DFT results

* AuCu3-type LaPd3, biaxial ε∥ = -2%, (001) plane: PET-MAD-S 1.6 (machine-learned potential) volume 18.1 Å³ per atom [expt.: unstrained LaPd3 (Pm-3m): volume = 18.98 Å³/atom (diffraction)]
* Ge5OSe4 (space group I4/mmm, no. 139): MACE-MPA-0 (machine-learned potential) volume 21.8 Å³ per atom
* Ga2Al2GeO8 (space group Cm, no. 8), biaxial ε∥ = +1.6%, (001) plane: SevenNet-l3i5 (machine-learned potential) volume 11.0 Å³ per atom
* TaGe (space group F-43m, no. 216): rVV10 volume 25.4 Å³ per atom
* TiO2 (space group P3121), -2% biaxial strain in the (0001) plane: Buckingham (force field) (remark: doubtful) volume 21.2 Å³ per atom [expt.: unstrained TiO2 (P42/mnm): volume = 10.39 Å³/atom (diffraction)]
* Al3Cu (space group I4/mmm, no. 139): DFT-PBEsol volume 14.8 Å³ per atom
* As2TaOsO8 (space group I-4, no. 82): SevenNet-0 (machine-learned potential) volume 12.0 Å³ per atom
* sinoite (disilicon dinitride oxide), uniaxial strain ∥ [100]: +2%: DFT-PBE volume 12.3 Å³ per atom [expt.: unstrained Si2N2O (Cmc21): volume = 11.81 Å³/atom (diffraction)]
* GaBP2 (space group P-4m2, no. 115): SevenNet-l3i5 (machine-learned potential) volume 15.3 Å³ per atom
* SnMoSe4 (space group P2/m): rev-vdW-DF2 volume 23.5 Å³ per atom
* ZrNb3 (space group Cmmm), -2.4% biaxial strain in the (001) plane: DFT-PBEsol volume 18.2 Å³ per atom
* Fe7Co (space group Im-3m, no. 229), biaxial ε∥ = -2.4%, (001) plane: EAM (force field) volume 11.4 Å³ per atom